K2LiScBr6 (I4/m), +1.5% biaxial strain in the (001) plane by hybrid DFT (HSE06) -> a 7.511 angstrom, length of lattice vector c 10.85 angstrom, density ρ 3.308 g/cc, avg. NN distance r$_{NN}$ 2.819 angstrom, minimum distance from Br to its nearest neighbors 2.651 angstrom, longest Br bond length in the first coordination shell 2.778 angstrom
LaCdPSe (R$\bar{3}$m, no. 166) by hybrid DFT (HSE06) -> calculated E$_{g}$^dir 1.465 eV
Mg2TiSiN4 (Pmn21), +1% biaxial strain in the (001) plane by hybrid DFT (HSE06) -> calculated energy band gap 4.0 eV
Ba$_{2}$TlNbO$_{6}$ (R$\bar{3}$, no. 148), -0.8% uniaxial strain along [0001] by hybrid DFT (HSE06) -> calculated energy band gap 3.7 eV
ZrSiSe$_{4}$ (I4$_{1}$/amd, no. 141) by SevenNet-0 (machine-learned potential) -> formation energy per atom -0.7 eV atom⁻¹
AlAsO$_{4}$ (C222$_{1}$, no. 20), on the lattice of GaAsO4 by DFT (r2SCAN) -> bulk modulus B 16 GPa [experiment: unstrained AlAsO4 (low-quartz type, P3121): bulk modulus 36 GPa (single crystal, single-crystal X-ray diffraction in diamond-anvil cell)]
TaVGe (P$\bar{6}$2m, no. 189) by PET-OMat-S (machine-learned potential) -> Voigt–Reuss–Hill shear modulus 79.26 GPa, E$_{VRH}$ 209.1 GPa, C$_{11}$ 287.0 GPa, C$_{12}$ 128.9 GPa, C$_{13}$ 165.3 GPa, C$_{33}$ 238.5 GPa
Sc4Se3Te3 (R-3m) by rev-vdW-DF2 -> calculated E$_{g}$^dir 0.875 eV